Calculated properties

* PuGe₂ in #15, +2.25% strain applied along the [001] axis: DFT (LDA) net moment 0.00 μB/atom
* CoMn in P3m1, +1.2% biaxial strain in the (10-10) plane: DFT (LDA) net moment 0.44 μB/atom
* FeCoCd in P3m1: SOGGA11 net moment 1.23 μB/atom
* wolframite-type nickel molybdate, -0.8% strain applied along the [010] axis: PBEsol+U net moment 0.33 μB/atom
* CaCu3SiGe3O12 in R-3: LDA+U net moment 0.15 μB/atom
* Ba₂ReNiO₆ in #225: hybrid DFT (HSE06) net moment 0.30 μB/atom; vs observed: saturation moment per atom 0.1 μB
* Y₂CrNiGe₄ in #38: HISS (remark: not the ground state; doubtful: it relaxed to a cell whose proportions differ from the given one's by over 8%) net moment 0.54 μB/atom
* Na₃K₃Zn₂NiO₆ in #157: hybrid DFT (HSE06) net moment 0.19 μB/atom
* RhSeSO₈ in #8, at 2 GPa: rev-vdW-DF2 net moment 0.09 μB/atom
* GdMgAsO in #129: LDA+U+SOC net moment 1.74 μB/atom
* Nb₂Co in #164, (0001) biaxial strain, ε∥ = -3%, ε⊥ = 0: DFT (r2SCAN) net moment 0.41 μB/atom
* Pt₃Ni₄Cu in #139, at 5 GPa: rVV10 net moment 0.42 μB/atom
* UCo2Ni2Pb in Imm2: DFT-PBEsol net moment 0.02 μB/atom
* iron digermanide (FeGe₂) in #123, (100)-layered antiferromagnetic order: hybrid DFT (HSE06) net moment 0.00 μB/atom
* UGe2 in Cmmm: PBEsol+SOC net moment 0.46 μB/atom; vs observed: saturation moment per atom 0.48 μB (magnetic measurement)
* MnCo₂Pt₅ in #65: WC net moment 1.02 μB/atom
* MnS₆F₂ in #12, (001)-layered antiferromagnetic order: r2SCAN+rVV10 net moment 0.00 μB/atom
* FePt4Pd in P4/mmm, spins up-up-down: r2SCAN-L net moment 0.21 μB/atom
* CaCrMnP₂ in #119: optB86b-vdW net moment 0.61 μB/atom
* HfTiVTe₆ in #156, (0001) plane strained biaxially by +0.8%: HSE06+D3(BJ) (remark: doubtful: the cells may be in different spin or electronic states, so their differences needn't come from the stated change) net moment 0.13 μB/atom
* HoSCl in #59: r2SCANh net moment 1.33 μB/atom
* Cs₂RbFeF₆ in #87, FM ordering: LDA+U net moment 0.50 μB/atom
* MnNiGa₂ in #123, constrained to the MnPdGa₂ lattice: MS-B86bl net moment 0.64 μB/atom
* Fe₃Al₂Si in #164, (0001) plane strained biaxially by +1%: DFT-PBEsol net moment 0.16 μB/atom